DFT results

| crystal | symmetry | theory | remark | result | measured |
|---|---|---|---|---|---|
| CuF | #216 | vdW-DF2 | - | lattice parameter along the a axis 4.983 Å | - |
| CoSb3 | Im-3 | HSEsol | - | formation energy -0.2 eV per atom | formation enthalpy -0.173 eV/atom (single crystal, 298 K) |
| Cu2MnAl Heusler alloy | Fm-3m | optB86b-vdW | - | magnetic moment 0.9 μB per atom | saturation moment per atom 1.03 μB (L2_1) |
| Ag2PdO2 | #71 | PBE0 | - | calculated smallest direct gap 2.97 eV | - |
| cubic BaF2 | #225 | r²SCAN+rVV10 | - | single-crystal elastic constant C33 96.7 GPa; single-crystal elastic constant C44 26.7 GPa; single-crystal elastic constant C66 26.7 GPa | C44 25.3 GPa (293 K) |
| ZnIn2Te4 | I-4 | PBE | - | calculated bandgap 0.8 eV | band gap 1.4 eV (roughly, a direct gap, at an unstated temperature, by optical absorption) |
| Na2MnGe2Se6 | #140 | r2SCAN | - | volume per atom 27 Å³ per atom | volume 26.19 Å³/atom (153 K, diffraction) |
| InCl3 | #12 | PBE | - | calculated bandgap 3.5 eV | - |
| HfRh | Pm-3m | rVV10 | - | volume per atom 18 Å³ per atom | volume 16.80 Å³/atom (diffraction) |
| rock-salt TmAs | Fm-3m | vdW-DF-cx | - | volume per atom 23 Å³ per atom | volume 23.28 Å³/atom (diffraction) |
| ε-FeSi | #198 | PBE0 | - | formation energy -0.1 eV per atom | formation enthalpy -19.2 kcal/mol (298 K, listed as formation energy) |
| β-FeB | #62 | PBE | - | formation energy -0.4 eV per atom | formation enthalpy -17 kcal/mol (298 K) |
| L21 Ru2VGe | - | revPBE+D3 | in its own antiferromagnetic order | magnetic moment 0.0 μB per atom | - |
| scheelite-type PbWO4 | I41/a | HSE06+D3 | D3 may have made this false | static dielectric constant κ 22 | static permittivity 21.4 (ceramic, microwave frequency) |
| celestine (SrSO4) | #62 | r²SCAN+rVV10 | - | static dielectric constant κ 15 | static permittivity 11.5 |
| Cs2AgVS4 | #70 | r2SCAN | - | atomisation energy per atom 3.75 eV per atom | - |